DFT results

| Compound | Symmetry | Case | experimental value | Method | Result |
|---|---|---|---|---|---|
| Nb1 O5 V1 | No. 9 | N_{O} defect (site 3 of 5), doped with 5% nitrogen | - | PBEsol | cell length a 12.37 Å; unit-cell parameter b 4.784 Å; c lattice constant 5.484 Å; mean shortest interatomic distance from the doping site 1.827 Å; lattice volume change on a per-atom basis 0.495 % |
| cubic diamond (carbon) | - | N_{C} defect, substitution level 1/54 | - | PBE | cell length a 3.575 Å; average bond length at the dopant site (4 nearest neighbors) 1.603 Å; lattice volume change on a per-atom basis 0.369 % |
| Ir1 Ni3 Si4 | No. 6 | Ga_{Si} defect (site 4 of 4), substitution level 1/16 | - | PBEsol | cell length a 5.216 Å; unit-cell parameter b 3.329 Å; c lattice constant 5.781 Å; average bond length at the dopant site (8 nearest neighbors) 2.505 Å; lattice volume change on a per-atom basis 0.539 % |
| Hf1 Pd1 Si1 | No. 62 | - | a = 6.57, b = 3.874, c = 7.565 Å (diffraction, on the paper's own axes) | PBEsol | cell length a 6.531 Å; unit-cell parameter b 3.842 Å; c lattice constant 7.523 Å |